Calculated properties

We ran HSE06@PBE on ordered GaAs0.75P0.25 [P-43m] and found that its calculated largest spacing between adjacent energy levels near the Fermi level is 1.580 eV and its calculated highest occupied to lowest unoccupied eigenvalue gap is 1.580 eV. As measured, GaAs0.75P0.25 (alloy, F-43m) has a band gap of 1.72 eV (film, photoluminescence).

When a Mn_Cu center in chalcostibite copper antimony disulphide (1 out of 8) is calculated with r²SCAN (remark: doubtful: the moment doesn't fit the electron count, so bands are partly filled on this k-mesh), the calculated largest spacing between adjacent energy levels near the Fermi level is 0.476 eV and the calculated highest occupied to lowest unoccupied eigenvalue gap is 0.000 eV. In the lab, CuSbS2 (Pnma) shows a band gap of 1.5 eV (direct, p-type).

We ran r²SCAN on a neutral Vac_C center (next to 1 Ga and 3 V) in GaVC2 [R3m] (28 atoms per supercell) and found that its calculated largest spacing between adjacent energy levels near the Fermi level is 0.312 eV and its calculated highest occupied to lowest unoccupied eigenvalue gap is 0.150 eV.

When a Hf_Bi center in tetragonal scheelite bismuth orthovanadate (1 out of 4) is calculated with HSE (remark: doubtful), the calculated largest spacing between adjacent energy levels near the Fermi level is 1.841 eV.

When a neutral V_Hf center in ordered Hf0.5Zr0.5O2 [P-421m] (24 atoms per supercell) is calculated with HSE, the calculated largest spacing between adjacent energy levels near the Fermi level is 3.035 eV, the calculated highest occupied to lowest unoccupied eigenvalue gap is 1.365 eV, the net μ_spin per cell is 4 μB and the maximum local spin moment is 0.914 μB.

We ran GGA-PBE on Bi substituting for S (site 1 of 4) in W3MoS8 [P-6m2] (1 in 24) (remark: doubtful: the moment doesn't fit the electron count, so bands are partly filled on this k-mesh) and found that its calculated largest spacing between adjacent energy levels near the Fermi level is 0.347 eV and its calculated highest occupied to lowest unoccupied eigenvalue gap is 0.000 eV. As measured, Mo0.25W0.75S2 (alloy, P63/mmc) has a band gap of 2.27 eV (1 layer, 300 K, scanning tunnelling spectroscopy).

We ran HSE on titanium orthosilicate (TiSiO4) [Cmmm] and found that its calculated largest spacing between adjacent energy levels near the Fermi level is 2.711 eV and its calculated highest occupied to lowest unoccupied eigenvalue gap is 2.711 eV.

When Ge substituting for Ga in In3GaSe2S2 [Pm] (1 in 4) is calculated with GGA-PBE, the calculated largest spacing between adjacent energy levels near the Fermi level is 0.827 eV and the calculated highest occupied to lowest unoccupied eigenvalue gap is 0.040 eV.